Simulation summary

| Formula | Space group | Case | Theory | Remark | Result | experimental value |
|---|---|---|---|---|---|---|
| Na2CuVF6 | P2_1/c, #14 | - | r²SCAN | - | computed Eg sampled on the k-grid (possibly larger than the full-zone gap, set to 0 when less than 0.1 eV) 1.27 eV | - |
| AuSbS2 | P3m1, #156 | at 1 GPa | GGA-PBEsol | - | atomic volume 24.7 Å^3/atom | - |
| h-BN | - | shear strain of +1.12% between the [1-100] and [11-20] directions | GFN1-xTB (tight binding) | without LO-TO splitting | maximum zone-center phonon frequency (no LO-TO splitting) 1262 cm-1 | unstrained BN (hexagonal, P63/mmc): highest zone-centre phonon = 1370 cm⁻¹ (Lorentz oscillator parameters from literature infrared data) |
| InB4P5 | Cm, #8 | - | GGA-PBE | - | density ρ 3.725 g/cc; average nearest-neighbour interatomic distance 2.033 angstrom; cell parameter a 11.25 angstrom; b-axis lattice constant 3.351 angstrom; lattice parameter c 8.403 angstrom; β (conventional cell) 118.3 deg | - |
| Ba | Im-3m | - | LAK | - | atomic volume 68.2 Å^3/atom | volume = 63.44 Å³/atom (300 K, diffraction) |
| BiSbS3 | - | sheet | DFT-LDA | - | mh* (harmonic average over directions) 1.128 m₀ | - |
| fluorite-type CoSi2 | Fm-3m, #225 | (001) biaxial strain, ε∥ = +2.4%, ε⊥ = 0 | CHGNet 0.3.0 (machine-learned potential) | - | E(ε) − E(0) 16.49 meV/atom; direction-averaged in-plane stress σip (positive for tension) 7.915 GPa | - |
| rutile GeO2 | - | at 9 GPa | GGA-PBEsol | - | mh* (harmonic average over directions) 1.221 m₀ | - |